DFT results

formula, space group, system, method, remark, result, lab value
InAlB2N4, Pmm2, -, PBEsol+D3, -, hole mass (harmonic mean over directions) 1.068 m_e, -
RbKSr2Sb2, P4mm, -, r2SCAN, -, highest zone-centre vibration of the computed cell 154.7 cm⁻¹, -
RbNa2NbO4, I-42m, -, HSE06, -, calculated band gap 5.76 eV, -
LiAgS, F-43m, -, MACE-MPA-0 (machine-learned potential), -, formation energy -0.50 eV/atom, -
GaAl5P3As3, P3m1, -, PBEsol, -, electron effective mass 0.35 m_e, -
Ti5Ag3, P-4m2, -, HSE06, -, magnetic moment 0.79 μB/atom, -
Y4LiZn, P4/mmm, -, PBEsol, -, lowest optical phonon at the zone centre (negative if imaginary) 70.74 cm⁻¹, -
Y3Zn, P4/mmm, -, PBEsol, -, bulk modulus 49 GPa, -
Cs2AuAs, Cmcm, +0.75% biaxial strain in the (001) plane, PBEsol, -, lowest optical phonon at the zone centre (negative if imaginary) 33.30 cm⁻¹, -
ordered RuAl0.25Ga0.75, Im-3m, -, LDA, -, bulk modulus 245 GPa, -
Hf2ZrNbN4, P3m1, -, rev-vdW-DF2, -, density of states within about 0.2 eV of the Fermi level 0.346 states/eV per atom, -
Mg4Sc3Ag, Im-3m, -, r2SCAN-L, -, formation energy -0.03 eV/atom, -
dilithium peroxide (LiO), P42/mnm, -2% biaxial strain in the (001) plane, PET-MAD-S 1.6 (machine-learned potential), -, "energy relative to the unstrained cell 1.433 meV/atom; mean in-plane stress, positive in tension -1.174 GPa", -
Nb2Ni, I4/mcm, +1.6% biaxial strain in the (100) plane, HSE06, -, lowest optical phonon at the zone centre (negative if imaginary) 66.98 cm⁻¹, -
NaLiNi2O4, P-1, -, optB86b-vdW, -, magnetic moment 0.25 μB/atom, -
YRh4P3, P4/mmm, -, PBEsol+DMFT, -, largest lasting moment of a d shell in the paramagnet 0.040 μB; largest instantaneous moment of a d shell 1.201 μB; mass enhancement of the quasiparticles 1.078, -
Zr3CN2, Immm, -, r2SCAN, -, formation energy -1.70 eV/atom, -
CdZn5S4Se2, P3m1, -, PBEsol, -, electron effective mass 0.13 m_e, -
orthorhombic molybdenum nickel boride, -, -, RPA@r2SCAN, -, formation energy -0.46 eV/atom, -
Cd4HgS2Se3, R3m, -, optB88-vdW, doubtful: it includes the strain energy of another functional's geometry, formation energy -0.54 eV/atom, -
MgSc2Ir, P4/mmm, on the lattice of MgSc2Ni, LDA, -, calculated band gap 0.00 eV, -
RbNa2P, Fm-3m, -, PBEsol, doubtful, mean electronic relative permittivity 7.594; long-wavelength refractive index (mean over directions) 2.756, -
hexagonal Sb2Te, P-3m1, +0.75% biaxial strain in the (10-10) plane, vdW-DF-cx, -, "density of states within about 0.2 eV of the Fermi level 0.077 states/eV per atom; energy relative to the unstrained cell 0.735 meV/atom; mean in-plane stress, positive in tension 0.451 GPa", -
ordered RhIn0.2Al0.8, P4/mmm, -, PBEsol, -, formation energy -0.96 eV/atom, -
lithium metatitanate (Li2TiO3), Cmmm, on the lattice of Li2ZrO3, HSE06, -, mean distance to the nearest neighbour 2.062 Å; mean distance from the Ti site to its 6 nearest neighbours 2.051 Å, -
HfRuIrGa, F-43m, -, PBEsol, -, formation energy -0.77 eV/atom, -
BaZrF6, Cmme, -, PBEsol, -, volume 14.8 Å³/atom, "volume = 15.02 Å³/atom (293 K, diffraction)"
Ir3Ga, P4/mmm, -, r2SCAN, -, "density of states within about 0.2 eV of the Fermi level 0.776 states/eV per atom; mean Fermi velocity 4.637 10⁵ m/s; Drude plasma energy (mean over directions) 6.268 eV; Drude plasma energy (in the basal plane) 6.731 eV; resistivity times mean free path, ρλ (mean over directions) 7.399 10⁻¹⁶ Ω m²; resistivity times mean free path, ρλ (in the basal plane) 6.539 10⁻¹⁶ Ω m²", -
Rb2CaCl2I2, I4/mmm, at 3 GPa, r2SCAN, -, volume 33.8 Å³/atom, -
Na2BeS2, Ibam, -, PET-OMAD-S (machine-learned potential), -, shear modulus (Hill average) 21.58 GPa; Young's modulus (Hill average) 54.63 GPa; Poisson's ratio (Hill average) 0.266; longitudinal speed of sound in a polycrystal 5.582 km/s; transverse speed of sound in a polycrystal 3.152 km/s; elastic Debye temperature 396.7 K, -
tetragonal palladous oxide, -, -, HSE06, -, calculated smallest direct gap 0.957 eV, band gap = 0.8 eV
MgCd3SeTe3, P3m1, -, r2SCAN50+SOC, -, calculated smallest direct gap 3.346 eV, -